Calculated properties

CaCo2SnO6 [R32], at 9 GPa by PET-OMat-S (machine-learned potential) → average volume per atom 9.8 Å^3/atom
PbSi3C2Ge2 [Amm2] by r2SCAN → average volume per atom 17.2 Å^3/atom
CdSiSb2 [P3m1] by PET-MAD-S 1.6 (machine-learned potential) → average volume per atom 31.1 Å^3/atom
TiO2 [P42nm] by PBE → average volume per atom 10.7 Å^3/atom; vs measured: TiO2 (P42/mnm): volume = 10.39 Å³/atom (diffraction)
Bi4NO4Br [C2/m] by PET-OMat-S+D3(BJ) (machine-learned potential) → average volume per atom 18.1 Å^3/atom
ZrSi7C8 [P3m1] by PBE → average volume per atom 11.2 Å^3/atom
Al6P3AsSb2 [Pm] by PBEsol → average volume per atom 23.5 Å^3/atom
Mg3S2Te [P3m1] by PBE → average volume per atom 26.5 Å^3/atom
SnSiGe2 [P-4m2], -1% uniaxial strain along [100] by PET-MAD-S 1.6 (machine-learned potential) → average volume per atom 24.7 Å^3/atom
Ga5AlP3Sb3 [P3m1] by PBE → average volume per atom 25.2 Å^3/atom
Mg2ZnO3 [P-3m1], -3.6% uniaxial strain along [0001] by r2SCAN → average volume per atom 9.2 Å^3/atom
orthorhombic Ba2SiO4 [Pnma], -1.5% biaxial strain in the (010) plane by PET-OMAD-S (machine-learned potential) → average volume per atom 15.4 Å^3/atom; vs measured: unstrained Ba2SiO4 (Pnma): volume = 15.84 Å³/atom (diffraction)
Sc2BiAlO6 [Cm] by PBEsol → average volume per atom 11.6 Å^3/atom
Mg2AsBr [P3m1] by LDA → average volume per atom 25.4 Å^3/atom
Ag2GaVTe4 [I-4] by SevenNet-0 (machine-learned potential) → average volume per atom 31.3 Å^3/atom
Hg2ZnSTe2 [P3m1] by PET-OMat-S (machine-learned potential) → average volume per atom 31.2 Å^3/atom